Simulation summary

zeta′-Au₅Sn, -3% biaxial strain parallel to (112̄0) by PET-MAD-S 1.6 (machine-learned potential) → volume 18.4 Å³ per atom; vs measured: unstrained Au5Sn (R32): volume = 17.88 Å³/atom (diffraction)
Cr2TaNbC4 (Cmmm) by HISS → magnetic moment 0.66 μB per atom